Calculated properties

Q: What does r2SCAN+rVV10 give for Zr3PbSi4O16 (P-4m2, tetragonal)?
A: The volume per atom is 11.0 Å³/atom.

Q: What does DFT-PBE give for ScPa3 (Pm-3m, cubic)?
A: The volume per atom is 24.7 Å³/atom.

Task: estimate the r2SCAN+rVV10 result for LuCsO2 (P63/mmc, hexagonal).
Answer: volume per atom 17.4 Å³/atom

Task: estimate the r2SCAN+rVV10 result for Rh3TlB2 (P-6m2).
Answer: volume per atom 13.0 Å³/atom

Task: estimate the DFT-r2SCAN result for SrZrN2 (R-3m).
Answer: volume per atom 14.6 Å³/atom

Q: What does r2SCAN+rVV10 give for rock-salt MgSe (Fm-3m)?
A: The volume per atom is 20.3 Å³/atom.

Task: estimate the DFT-r2SCAN result for Heusler alloy TiRu2Ge.
Answer: volume per atom 13.8 Å³/atom

Q: What does DFT-r2SCAN give for Na2BH6N (Pmma, orthorhombic)?
A: The volume per atom is 10.1 Å³/atom.

Task: estimate the HSE06+D3 result for BeTl2Se2 (Ibam, orthorhombic).
Answer: volume per atom 25.0 Å³/atom

Q: What does r2SCAN+rVV10 give for PbCl2F2 (I4/mmm, tetragonal)?
A: The volume per atom is 25.9 Å³/atom.

Q: What does DFT-r2SCAN give for Sn2ZrO6 (P42/mnm, tetragonal)?
A: The volume per atom is 12.4 Å³/atom.

Q: What does r2SCAN+rVV10 give for Ce4H7N7 (Pm, monoclinic) (non-spin-polarized)?
A: The volume per atom is 10.9 Å³/atom.

Q: What does DFT-r2SCAN give for Na4RbCsO3 (I4mm, tetragonal)?
A: The volume per atom is 17.6 Å³/atom.

Q: What does r2SCAN+rVV10 give for In8Ac3La3Ba2 (Pm-3m, cubic)?
A: The volume per atom is 33.4 Å³/atom.

Task: estimate the DFT-r2SCAN result for Y2SiI (P-3m1, trigonal).
Answer: volume per atom 29.4 Å³/atom

As measured, Ga3Zr2 (Fdd2) has a volume of 17.85 Å³/atom (diffraction).
Task: estimate the DFT-r2SCAN result for Ga3Zr2 (Immm, orthorhombic) (non-spin-polarized).
Answer: volume per atom 18.4 Å³/atom

Q: What does r2SCAN+rVV10 give for InBaGeH (P3m1, trigonal)?
A: The volume per atom is 24.2 Å³/atom.

Q: What does r2SCAN+rVV10 give for TlBiAs2O8 (Pm, monoclinic)?
A: The volume per atom is 13.6 Å³/atom.

When NaNiF3 (Cmcm) is measured, the volume is 11.26 Å³/atom (293 K, diffraction).
Task: estimate the DFT-r2SCAN result for NaNiF3 (Cmcm).
Answer: volume per atom 11.0 Å³/atom

Q: What does DFT-r2SCAN give for PdSi39 (I-4, tetragonal)?
A: The volume per atom is 20.1 Å³/atom.

Q: What does r2SCAN+rVV10 give for ZnBa2P2 (Ibam, orthorhombic)?
A: The volume per atom is 28.2 Å³/atom.

Task: estimate the DFT-r2SCAN result for CuBa2Si (R3m, rhombohedral).
Answer: volume per atom 37.3 Å³/atom

When Na4SiO4 (P-1) is measured, the volume is 12.71 Å³/atom (diffraction).
Q: What does DFT-r2SCAN give for tetrasodium silicate (P-1, triclinic)?
A: The volume per atom is 12.6 Å³/atom.

Q: What does DFT-r2SCAN give for AcOF (F-43m)?
A: The volume per atom is 17.6 Å³/atom.

Q: What does DFT-r2SCAN give for NiLaSb (P63/mmc, hexagonal)?
A: The volume per atom is 23.8 Å³/atom.

Q: What does DFT-PBE give for Rh2SrP2 (I4/mmm, tetragonal)?
A: The volume per atom is 18.6 Å³/atom.

Task: estimate the r2SCAN+rVV10 result for CdTaAsO6 (P312).
Answer: volume per atom 11.8 Å³/atom

As measured, Cu2ThP2 (P-3m1) has a volume of 18.18 Å³/atom (diffraction).
Q: What does r2SCAN+rVV10 give for Cu2ThP2 (P-3m1, trigonal)?
A: The volume per atom is 17.9 Å³/atom.

Q: What does DFT-r2SCAN give for AlMgLi3Te2S2 (Pnma, orthorhombic)?
A: The volume per atom is 22.8 Å³/atom.

Measurements on Cs2NaBiCl6 (Fm-3m) find a volume of 31.87 Å³/atom (298 K, diffraction).
Q: What does r2SCAN+rVV10 give for caesium sodium bismuth chloride (P-3m1, trigonal)?
A: The volume per atom is 31.1 Å³/atom.

Q: What does DFT-r2SCAN give for Pd4As3Se5 (R3, rhombohedral)?
A: The volume per atom is 19.6 Å³/atom.

Q: What does DFT-r2SCAN give for AuLiO2 (C2/m, monoclinic)?
A: The volume per atom is 11.3 Å³/atom.